sodium iridium sulfide (NaIrS2) (R-3m) by HSE06 hybrid DFT => lattice constant a 3.630 Å, lattice constant c 18.66 Å, density 6.535 g/cm³, mean distance to the nearest neighbour 2.511 Å
epsilon-Cu3Sn (Pmmn) by r2SCAN meta-GGA => lattice constant a 4.280 Å, lattice constant b 5.477 Å, lattice constant c 4.788 Å, density 9.153 g/cm³, mean distance to the nearest neighbour 2.609 Å, shortest distance from Sn to its first shell of neighbours 2.704 Å; vs lab value: a = 4.32, b = 5.49, c = 4.74 Å (diffraction, on the paper's own axes), density 8.9 g/cm³ (orthorhombic Cu3Ti type)